Computed values

According to r2SCAN+D3(BJ), Ga₄TeSeS₂ in P3m1 has a mean electron effective mass of 0.17 m_e.
At the GGA-PBEsol level, NbFeBa₂O₆ in P4/mmm ((001) plane strained biaxially by -2%) shows a density of states within about 0.2 eV of the Fermi level of 0.230 states/eV per atom, a spin polarisation near the Fermi level of -47.43 %, a largest spin moment on one atom of 3.176 μB, an energy relative to the unstrained cell of 10.87 meV/atom and a mean in-plane stress, positive in tension of -6.456 GPa.
According to GGA-PBE, TiZr₂HfN₄ in Imm2 ((001) plane strained biaxially by +1.5%) has a volume of 11.7 Å³/atom.
At the rev-vdW-DF2 level, SnVS₂Se₂ in P3m1 ((0001) plane strained biaxially by +2.25%) shows a density of states within about 0.2 eV of the Fermi level of 0.346 states/eV per atom, a spin polarisation near the Fermi level of 78.45 % and a largest spin moment on one atom of 1.194 μB.
According to rev-vdW-DF2, SnCdS₂ in P4mm (at 2 GPa) has a change in volume of -8.092 %.
According to DFT-LDA, CuBr-IV has a volume of 19.8 Å³/atom. In the lab, CuBr (F-43m) shows a volume of 23.03 Å³/atom (diffraction).
At the HSE level, a sheet of TiMo3S6Se2 (+1% biaxial strain in its plane) (remark: doubtful: the step to a band edge, which was taken from another method's bands, may not hold here) shows an electron affinity of 5.77 eV.
According to AM05, GaY₃N₄ in R3̄m has a volume of 13.0 Å³/atom.
According to rigid-ion Morse (force field), GeSiO4 in Cmmm (-0.5% biaxial strain in the (100) plane) has an energy relative to the unstrained cell of 0.804 meV/atom and a mean in-plane stress, positive in tension of -2.916 GPa.
At the vdW-DF-cx level, BiLiSe₂ in R3̄m shows a computed band gap of 1.00 eV.
According to r²SCAN, ZnSnS₂ in P4mm (remark: doubtful) has a density of states within about 0.2 eV of the Fermi level of 0.112 states/eV per atom.
At the optB86b-vdW level, L11 PtCu in R-3m (+1% uniaxial strain along [0001]) shows a density of states within about 0.2 eV of the Fermi level of 0.426 states/eV per atom and a mean Fermi velocity of 7.464 10⁵ m/s.
At the HSE06@PBE level, CdZnS2 in P3m1 (+1.5% biaxial strain in the (11-20) plane) shows a computed band gap of 2.23 eV.
At the GGA-PBEsol level, fcc Au shows a density of 18.95 g/cm³, a mean distance to the nearest neighbour of 2.901 Å, a lattice constant a of 4.103 Å and a mean distance from the Au site to its 12 nearest neighbours of 2.901 Å. In the lab, it shows a density of 19.32 g/cm³ (ccp, 293 K) and a = 4.08 Å (fcc).
According to TASK, Cd₂MgSTe₂ in Imm2 ((100) plane strained biaxially by +2%) has a computed smallest direct gap of 1.961 eV.
At the GGA-PBE level, MnNi2In in Fm-3m (on the lattice of MnCu2In) shows an elastic constant C12 of 88.24 GPa, an elastic constant C44 of 57.53 GPa, a largest spin moment on one atom of 3.707 μB and a Poisson's ratio (Hill average) of 0.376. In the lab, unstrained MnNi2In (Fm-3m) shows an ordered moment of 3.7 μB (for Mn, 15 K, XMCD).
According to optB88-vdW, NaBr in Fm-3m (on the lattice of AgBr) has a bulk modulus of 31 GPa. As measured, unstrained NaBr (rocksalt, Fm-3m) has a bulk modulus of 19.9 GPa (293 K).
At the vdW-DF2 level, rock-salt ScN in Fm3̄m shows a Poisson's ratio (Hill average) of 0.185, a longitudinal speed of sound in a polycrystal of 9.482 km/s, a transverse speed of sound in a polycrystal of 5.896 km/s and an elastic Debye temperature of 843.0 K. As measured, it has a Debye temperature of 721 K.
At the GGA-PBE level, Ni₂Ti₂GeSi₃ in Pm (uniaxial strain ε = +1% along [100]) shows a computed band gap of 0.00 eV.
According to GGA-PBEsol, Ni₂Pt₃CoFe₂ in Pmm2 ((001) plane strained biaxially by +1%) has a largest spin moment on one atom of 3.016 μB and a mean in-plane stress, positive in tension of 3.207 GPa.
According to RPBE, Ru₃Mn in Cmmm has a density of states within about 0.2 eV of the Fermi level of 1.561 states/eV per atom, a mean Fermi velocity of 3.253 10⁵ m/s, a spin polarisation near the Fermi level of 10.24 % and a largest spin moment on one atom of 2.945 μB.
At the revPBE+SOC level, B2 CoGa in Pm-3m (+1.6% uniaxial strain along [111], other dimensions held) shows a density of states within about 0.2 eV of the Fermi level of 0.619 states/eV per atom and a mean Fermi velocity of 2.486 10⁵ m/s.
According to GGA-PBEsol, LaFe2BiO6 in R32 has a density of 8.239 g/cm³, a mean distance to the nearest neighbour of 2.031 Å, a lattice constant a of 5.461 Å, a lattice constant c of 13.01 Å and a mean distance from the Fe site to its 6 nearest neighbours of 1.942 Å.
According to PBE+U, Fe₆YNaO₈ in R3̄ has a formation energy of -1.82 eV/atom.